Computed values

r2SCAN+rVV10 gives a (0001)-oriented trigonal Co$_{2}$Pt$_{3}$Ni surface [P-3m1] (6.4 Å film) an E$_{surf}$ of 1.52 J/m².

hybrid DFT (HSE06) gives hexagonal CaCo$_{6}$Sb$_{4}$ [P-6m2] an electronic density of states near the Fermi level (within about 0.4 eV) of 0.233 states/eV per atom, a spin polarisation in the vicinity of the Fermi level of 21.39 % and a maximum local spin moment of 1.775 μB.

DFT (PBEsol) predicts that a neutral Co vacancy in BaCo2P2O8 [R-3] (52-atom cell, from the pure elements) has a formation enthalpy of 0.50 eV.

MS-B86bl gives Re substituting for Al in WAlO4 [C2/m] (1 in 8) (remark: doubtful: the moment doesn't fit the electron count, so bands are partly filled on this k-mesh) a total spin moment per cell of 2.238 μB and a maximum local spin moment of 2.154 μB.

hybrid DFT (HSE06) gives a (100)-oriented tetragonal CaIn$_{2}$Ir$_{4}$Ge$_{4}$ surface [I-42m] (10.3 Å film) (remark: doubtful: this k-mesh is coarse for a metal) a vacuum work function of 4.51 eV.

hybrid DFT (HSE06) gives triclinic Li$_{3}$Ta$_{3}$O$_{8}$N [P1] (middle pair) a calculated maximum gap around the Fermi energy of 4.542 eV and a calculated E$_{gap}$ (HOMO-LUMO) of 4.542 eV.

DFT (r2SCAN) predicts that Fe$_\text{Al}$ in Ta$_{2}$AlC MAX phase [P6$_{3}$/mmc] (1 in 8) has a substitution energy E$_{sub}$ of 1.23 eV.

rev-vdW-DF2 gives monoclinic In$_{2}$B$_{2}$Sb$_{3}$As [Cm] an electronic density of states near the Fermi level (within about 0.4 eV) of 0.239 states/eV per atom.

hybrid DFT (HSE06) predicts that a (110)-oriented tetragonal WTiO$_{4}$ surface [I4$_{1}$md] (4.7 Å film) (remark: doubtful: it includes the strain energy of another functional's geometry) has an E$_{surf}$ of 1.03 J/m².

DFT (r2SCAN) predicts that Mo5B2As [I4/mcm] has an elastic constant C$_{33}$ of 324.8 GPa, an elastic constant C$_{44}$ of 139.5 GPa, a Poisson's ratio (Voigt–Reuss–Hill average) of 0.314, a polycrystalline longitudinal sound velocity of 6.741 km/s, a polycrystalline shear wave velocity of 3.513 km/s and an elastic-constant Debye temperature T$_{D}$ of 500.0 K.

r2SCAN+rVV10 gives a (11-20)-oriented trigonal CsHgTlCl$_{6}$ surface [P312] (13.7 Å film) (remark: doubtful: it includes the strain energy of another functional's geometry) an E$_{surf}$ of 0.17 J/m².

DFT (r2SCAN) predicts that monoclinic Sr$_{3}$CaRu$_{2}$O$_{9}$ [P2$_{1}$/c] (remark: not the ground state) has a lattice parameter a of 14.03 Å, a length of lattice vector b of 5.720 Å, a lattice constant c of 9.870 Å and a lattice angle β of the conventional cell of 90.02 degrees. Measurements on it find a = 17.154, b = 5.689, c = 9.863 Å (powder, diffraction, on the paper's own axes).

HISS+SOC predicts that RbHg2InTe4 [I222] has a calculated direct gap E$_{g}$,dir of 2.184 eV.

r2SCAN+SOC gives Li$_\text{Mg}$ in tetragonal MgNi$_{2}$In [P4/mmm] (1 in 8) an electronic density of states near the Fermi level (within about 0.4 eV) of 0.505 states/eV per atom.

hybrid DFT (HSE06) predicts that Ru$_\text{Ca}$ in cubic pyrochlore Ca$_{2}$Nb$_{2}$O$_{7}$ (1 in 8) has a lattice parameter a of 10.41 Å, a ⟨d⟩ from the doped site to its 2 NNs of 2.020 Å and a per-atom volume change ΔV/V$_{0}$ of -0.045 %.

PET-OMAD-S (machine-learned potential) gives TaRu2Ge [I4/mmm] a frequency of the lowest Γ-point optical mode (negative values denote imaginary frequencies) of 135.4 1/cm.